DFT results

demicheleite-(Br) (bismuth sulfide bromide), under uniaxial strain of +1.5% in the [010] direction by PBE0@PBE -> theoretical smallest direct gap 3.367 eV; vs expt.: BiSBr (Pnma): smallest direct gap = 2.03 eV (film, photothermal deflection spectroscopy)
SnGeHf2O6, two-dimensional (2D) nanosheet by PBE0@PBE -> theoretical smallest direct gap 5.416 eV
cubic aluminium phosphide, biaxially strained by +0.8% in the (001) plane by HSE06 hybrid DFT -> theoretical smallest direct gap 3.871 eV; vs expt.: unstrained AlP (F-43m): smallest direct gap = 3.6 eV (298 K, at zone centre)
Cu2InGaO4 (Pnnm, No. 58) by PBE0 -> theoretical smallest direct gap 2.615 eV
1T-platinum(IV) sulfide by r2SCAN meta-GGA -> theoretical smallest direct gap 1.039 eV
Rb2PtF6 (rubidium hexafluoroplatinate(IV)) (P-3m1, No. 164), applied [11-20]–[1-100] shear of +2.25% by PBE0@PBE -> theoretical smallest direct gap 5.507 eV
W3MoS3Se5 (Cm, No. 8), biaxially strained by -0.8% in the (100) plane by DFT-LDA -> theoretical smallest direct gap 1.252 eV
BaI2 (Fm-3m) by HSE06@PBE -> theoretical smallest direct gap 4.463 eV
YInAl2N4 (Pmmm, No. 47), under 2.5 GPa pressure by HSE06@PBE -> theoretical smallest direct gap 2.463 eV
GaAlBN3 (Cmcm) by rev-vdW-DF2 -> theoretical smallest direct gap 2.351 eV
YIn2GaO6 (R3, No. 146) by AM05 -> theoretical smallest direct gap 2.222 eV
Sc3AlO6 (Cm, No. 8) by mBJ -> theoretical smallest direct gap 5.000 eV
BaPbZr2O6 (Pmm2, No. 25) by HSE06@PBE -> theoretical smallest direct gap 5.006 eV
HgTiCO (P3m1, No. 156) by DFT (PBEsol) -> theoretical smallest direct gap 1.848 eV
BiSb3Te6 (R3m, No. 160), biaxially strained by -0.75% in the (0001) plane by PBE+D3(BJ) (remark: doubtful: the gap is so narrow that the bands may be crossed or inverted) -> theoretical smallest direct gap 0.033 eV; vs expt.: unstrained BiSb3Te6 (alloy, R-3m): band gap = 0.17 eV (FTIR absorption edge)
Cd4SSeTe2 (Pm), at 1 GPa by WC (remark: doubtful: the gap is so narrow that the bands may be crossed or inverted) -> theoretical smallest direct gap 0.079 eV
Mg3Al2S6 (R3, No. 146) by DFT (PBEsol) -> theoretical smallest direct gap 2.947 eV
SiO2 (P6222), +2.4% biaxial strain in the (10-10) plane by HSE06@PBE -> theoretical smallest direct gap 7.510 eV; vs expt.: unstrained SiO2 (P42/mnm): optical gap = 8.75 eV (single crystal, 290 K, optical absorption threshold)
MgHgS2 (R3m, No. 160), under uniaxial strain of -0.8% in the [11-20] direction by HSE06@PBE -> theoretical smallest direct gap 1.761 eV
HfSi5N8 (Pm, No. 6), +3.6% (001) biaxial strain, out-of-plane dimension fixed by DFT (PBE) -> theoretical smallest direct gap 2.888 eV
Ga5P3As2 (I-4m2, No. 119) by HSE06 hybrid DFT -> theoretical smallest direct gap 1.863 eV; vs expt.: GaP0.6As0.4 (alloy, F-43m): smallest direct gap = 2.16 eV (polycrystal, 1e+17 carriers per cm³, 300 K, electroreflectance)
Pb3ZrO5 (I4/mcm), at 6 GPa by DFT (PBEsol) -> theoretical smallest direct gap 1.466 eV
SnSiO4 (C2, No. 5), under uniaxial strain of -3% in the [001] direction by HSE06@PBE -> theoretical smallest direct gap 4.676 eV
GaAl2As3 (P3m1), +1.5% biaxial strain in the (0001) plane by GW (G0W0 from PBE) -> theoretical smallest direct gap 1.534 eV